Simulation summary

Zr$_{3}$TiTe$_{8}$ (R-3m, #166) was studied in r2SCAN+D3(BJ), where its average volume per atom equals 31.0 A^3/atom.

TaVGe (Pnma, #62) was studied in r2SCAN meta-GGA, where its average volume per atom equals 15.1 A^3/atom.

Within r2SCAN meta-GGA, tetragonal germanium phosphide is found to have an average volume per atom of 17.9 A^3/atom. Measurements on GeP (C2/m) find a volume of 20.75 Å³/atom (90 K, diffraction).

Within PET-OMAD-S (machine-learned potential), Ta$_{3}$Pt$_{5}$ (Cmmm, #65) is found to have an average volume per atom of 15.7 A^3/atom.